Simulation summary

crystal & symmetry & functional & result & experiment \\
\hline
TbReSi2 & Cmcm & GGA-PBE & formation energy from the elements -0.52 eV atom⁻¹ & - \\
Ba$_{3}$Al$_{2}$Si$_{2}$ & Immm & GGA-PBE & magnetic moment per atom 0.00 μB per atom & - \\
RbIO4 & I41/a & r²SCAN & crystal density 4.01 g/cm3; cohesive energy E$_{c}$ 2.99 eV atom⁻¹ & density = 3.918 g/cm³ (tetragonal, given as specific gravity) \\
Li$_{6}$Dy$_{4}$S$_{9}$ & R3m & r²SCAN & crystal density 4.17 g/cm3; energy relative to competing phases 66 meV atom⁻¹ & - \\
Pd$_{2}$Se$_{3}$Cl & P$\bar{1}$ & HSE & calculated minimum direct energy gap 1.38 eV & - \\
Li$_{2}$MgSi & F$\bar{4}$3m & r²SCAN & crystal density 1.71 g/cm3; energy relative to competing phases 18 meV atom⁻¹; cohesive energy E$_{c}$ 2.65 eV atom⁻¹ & - \\
La$_{2}$MgBi$_{2}$ & P4/mbm & r²SCAN & formation energy from the elements -0.90 eV atom⁻¹ & - \\
CaTiF$_{6}$ & R$\bar{3}$ & r²SCAN+U & average volume per atom 16.5 Å³ per atom & CaTiF6 (R-3m): volume = 16.99 Å³/atom (diffraction) \\
Cs2NaGaAs2 & Ibam & GGA-PBE & average volume per atom 33.0 Å³ per atom & - \\
Mg$_{2}$AlB$_{2}$ & R$\bar{3}$m & r²SCAN & formation energy from the elements -0.08 eV atom⁻¹ & - \\
KCo$_{4}$Be$_{2}$As$_{2}$ & P4/mmm & r²SCAN & largest atom-resolved magnetic moment 1.04 Bohr magnetons; magnetisation μ$_{0M}$ 0.00 T; Fermi-level spin polarization magnitude 0.0 %; E(lowest non-FM order) − E(FM) -18 meV per magnetic atom & - \\
FeV2S4 & C2/m & r²SCAN & average volume per atom 16.6 Å³ per atom & - \\
FeOs3 & P63/mmc & r²SCAN & crystal density 19.53 g/cm3; cohesive energy E$_{c}$ 7.13 eV atom⁻¹; density of states at the Fermi level 0.655 per eV per atom & - \\
Pb$_{2}$YSbO$_{6}$ & C2/c & GGA-PBE & crystal density 8.04 g/cm3; energy relative to competing phases 12 meV atom⁻¹; cohesive energy E$_{c}$ 5.00 eV atom⁻¹ & - \\
Ca3ZnCoO6 & R-3c & r²SCAN+U & calculated band gap 1.56 eV & - \\
Ta2WCAs & Cmcm & r²SCAN & average volume per atom 14.4 Å³ per atom & - \\